DFT results

DFT (LDA) predicts that HfCo2Ga (Fm-3m) (remark: doubtful) has an average volume per atom of 12.8 Å³/atom.
DFT-r2SCAN gives SiGeS4 (I-4) (under biaxial strain of -1% in the (100) plane) a ΔE vs. the undeformed cell of 1.219 meV per atom and an average in-plane stress (tensile positive) of -0.763 GPa.
DFT-r2SCAN gives Fe5BGe2 (I4/mcm) (in the Fe5BSi2 lattice) an isotropic aggregate V_S of 3.438 km s⁻¹ and a Debye characteristic temperature from elastic data of 523.8 K.
r2SCAN+D3(BJ) predicts that Li2TeCl6 (P-31m) (+3% uniaxial strain along [1-100]) has a ΔE vs. the undeformed cell of 2.459 meV per atom and a uniaxial stress (tension positive) of 1.173 GPa.
DFT-HSE06 predicts that Cu2HfTe3 (Imm2) has a formation energy of -0.43 eV per atom.
DFT (LDA) predicts that HfZr2Pt4Bi4 (Ama2) (remark: doubtful: it includes the strain energy of another functional's geometry) has a formation energy of -0.58 eV per atom.
vdW-DF-C09 predicts that AgIn2LaBi2 (P-3m1) has a formation energy of -0.21 eV per atom.
DFT-r2SCAN gives Ir2AgZn5 (I4/mmm) (+0.5% uniaxial strain along [100]) an average volume per atom of 14.1 Å³/atom.
LDA (VWN) predicts that AlB2-type CrB2 (P6/mmm) (-1.5% biaxial strain in the (0001) plane) has a magnetic moment of 0.19 μ_B/atom.
DFT-r2SCAN gives NiF3 (Pm-3m) (on the lattice of TiF3) a magnetic moment of 0.35 μ_B/atom.
AM05 gives gallium niobate (Pnc2) an average volume per atom of 10.7 Å³/atom. In experiments on GaNbO4 (C2), the volume is 12.59 Å³/atom (diffraction).
PBEsol+D3 predicts that BeAg2SiTe3S (P1) (remark: doubtful: it includes the strain energy of another functional's geometry) has a formation energy of -0.21 eV per atom.
DFT-PBEsol gives MnCoZn2 (I4/mmm) (at 3 GPa) a volumetric strain of -1.979 %.
rSCAN predicts that hexagonal cadmium telluride (sheared by +3.6% between the [11-20] and [1-100] axes) has a m_h* (harmonic average over directions) of 0.240 m_e, a ΔE vs. the undeformed cell of 1.886 meV per atom and a tangential stress of 0.480 GPa. When unstrained CdTe (F-43m) is measured, the hole mass is 0.63 m_e.
DFT-PBEsol predicts that In4Al3P5As2 (R3m) (at a pressure of 2 GPa) has an average volume per atom of 23.3 Å³/atom.
DFT-PBEsol predicts that Hf4InGa (Cmmm) has an electronic DOS in a window of about ±0.2 eV centered on the Fermi energy of 0.430 states/eV per atom.
DFT-PBEsol predicts that lanthanum cobaltite (R-3c) ((0001) plane strained biaxially by +1%, remaining dimensions unchanged) has a calculated energy gap of 0.00 eV. Experimentally, unstrained LaCoO3 (R-3c) has a band gap of 0.3 eV.
r2SCAN+D3(BJ) predicts that C6H12N2S4 (P-1) has a largest H–ligand distance in the first coordination shell of 1.090 Å.
SevenNet-0 (machine-learned potential) gives Sn5Pb4Si (Cm) a formation energy of 0.20 eV per atom.
DFT-r2SCAN gives Pd4Ag (R-3m) (uniaxial [11-20] strain of +1%) a calculated energy gap of 0.00 eV.
r2SCAN+D3(BJ) predicts that V2WS4Te2 (P3m1) (on the lattice of Ta2WS4Te2) has an electronic DOS in a window of about ±0.2 eV centered on the Fermi energy of 0.349 states/eV per atom, a spin polarization near E_F of 36.67 % and a highest spin moment of any atom of 1.175 μ_B.
DFT (LDA) gives TiV5 (Cmmm) an electronic DOS in a window of about ±0.2 eV centered on the Fermi energy of 1.734 states/eV per atom.
DFT-HSE06 predicts that silver ((110) plane strained biaxially by +1.5%, remaining dimensions unchanged) has an electronic DOS in a window of about ±0.2 eV centered on the Fermi energy of 0.243 states/eV per atom, an average Fermi velocity of 15.94 10⁵ m/s, a ΔE vs. the undeformed cell of 3.867 meV per atom and an average in-plane stress (tensile positive) of 2.363 GPa.
DFT-HSE06 predicts that MgTi2O4 (Cmcm) has an electronic DOS in a window of about ±0.4 eV centered on the Fermi energy of 0.268 states/eV per atom.